Q: What does DSH give for NaCu₃S₂ in P-3m1?
A: The computed smallest valence-to-conduction band gap at the same k-point is 3.097 eV.

Q: What does GGA-PBEsol give for BaPdAgIn in R3m (remark: without LO-TO splitting)?
A: The highest-frequency Γ mode without LO–TO splitting is 170 1/cm.

Task: estimate the r²SCAN result for MgAg₂SiTe₄ in I-42m.
Answer: computed smallest valence-to-conduction band gap at the same k-point 0.985 eV

Q: What does HSE give for K₃VO₄ in Imm2?
A: The V/N is 19.9 Å3/atom.
In experiments on K3VO4 (I-42m), the volume is 17.82 Å³/atom (diffraction).